Computed values

Crystal	Space group	System	Method	Remark	Bulk modulus B [GPa]	observed
CdAg2GeSe4	#82	-	DFT (PBEsol)	-	56	-
AuZrGe2	#123	-	PET-MAD-S 1.6 (machine-learned potential)	-	121	-
zinc-blende GaSb	#216	at a pressure of 1 GPa	PET-OMAD-S (machine-learned potential)	-	53	GaSb (F-43m) at ambient pressure: bulk modulus 57 GPa
Ta2FeCoPt4	Cmmm	-	DFT (PBEsol)	-	273	-
RbCs3N6Br2	#75	-	DFT (PBEsol)	-	16	-
CaZnAsF	P4/nmm	-	DFT (PBEsol)	-	65	-
NbTi2Sb	#123	-	DFT (PBEsol)	-	140	-
SnHfGe2O8	#12	-	DFT (PBEsol)	-	218	-
TiAuGa	F-43m	-	DFT (PBEsol)	-	134	-
W5Nb2	#166	-	PET-MAD-S 1.6 (machine-learned potential)	-	197	-
AgYSeS	#156	superlattice period 1 + 1	PET-OMAD-S (machine-learned potential)	-	62	-
WTiTaSi6	#42	-	DFT (PBEsol)	-	190	-
Pb4SSe2Te	#160	-	DFT (PBEsol)	-	53	-
MgHgSnPbP4	I-4	-	DFT (PBEsol)	-	59	-
Sb4Se3	Pnma	-	PET-OMat-S+D3(BJ) (machine-learned potential)	doubtful: it relaxed to a cell whose proportions differ from the given one's by over 8%	22	-
Ac4Se3STe2	#8	-	DFT (PBEsol)	-	49	-
Ca2SrSe3	#164	-	GAM	-	41	-
GaAlBaO4	#9	-	MACE-MPA-0 (machine-learned potential)	-	76	-
Sn2PbMgS3Se	#6	-	DFT (PBEsol)	-	44	-
In2Ni	#225	-	DFT (PBEsol)	-	94	-
RbBaF3	R3c	-	PBE0+SOC	-	31	-
Au5AgZn	P4/mmm	-	DFT (PBEsol)	-	139	-
SnCu2S3	#36	-	MACE-MPA-0 (machine-learned potential)	-	62	-
KRbSb2F8	#5	-	PET-MAD-S 1.6 (machine-learned potential)	-	21	-